Computed values

Formula & Symmetry & System & Theory & Remark & Result & lab value \\
\hline
Li$_2$CuIn & No. 225 & - & DFT-PBE & - & elastic constant C44 44.66 GPa; Poisson's ratio (Hill average) 0.296 & - \\
Cd$_3$ZnTe$_4$ & No. 8 & ε$_{biax}$ = -3% in the (001) plane & HSE06@PBE & - & calculated band gap 1.44 eV & - \\
Sn & No. 221 & - & PET-OMAD-S (machine-learned potential) & - & volume 27.8 Å³ per atom & Sn (I41/amd): volume = 27.06 Å³/atom (298 K, diffraction) \\
Ti$_2$WSi$_2$Ge$_4$ & No. 5 & uniaxially strained by +2.4% along [010] & DFT-PBEsol & - & density of states within about 0.2 eV of the Fermi level 0.311 states/eV per atom; energy relative to the unstrained cell 7.071 meV/atom; uniaxial stress, positive in tension 6.300 GPa & - \\
Ni$_3$CuAl & No. 198 & - & DFT-PBE & - & largest spin moment on one atom 0.000 μB & - \\
NbW & No. 65 & - & DFT-PBE & - & volume 16.9 Å³ per atom & - \\
InGaAl2N4 & P3m1 & +3% uniaxial strain along [0001] & DFT-PBE & doubtful & mean electronic relative permittivity 6.163; long-wavelength refractive index (mean over directions) 2.483 & - \\
Ag$_2$GaAlO$_4$ & No. 164 & - & SevenNet-l3i5 (machine-learned potential) & - & volume 12.0 Å³ per atom & - \\
Pt$_2$SSe$_2$Te & No. 6 & - & PBE+D3(BJ) & - & shortest distance from Pt to its first shell of neighbours 2.393 Å; longest distance from Pt to its first shell of neighbours 2.678 Å & - \\
RbGaCuAs$_2$ & No. 115 & under 4 GPa pressure & DFT (LDA) & - & lattice constant a 3.761 Å; lattice constant c 8.187 Å; density 5.286 g/cm³; mean distance to the nearest neighbour 2.586 Å; shortest distance from Rb to its first shell of neighbours 3.154 Å; longest distance from Rb to its first shell of neighbours 3.154 Å & - \\
GaBN$_2$ & No. 156 & - & MACE-MPA-0 (machine-learned potential) & - & volume 8.6 Å³ per atom & - \\
Co5 Fe4 Ge4 Sm1 & I4/mcm & - & DFT-PBE & - & volume 13.2 Å³ per atom & - \\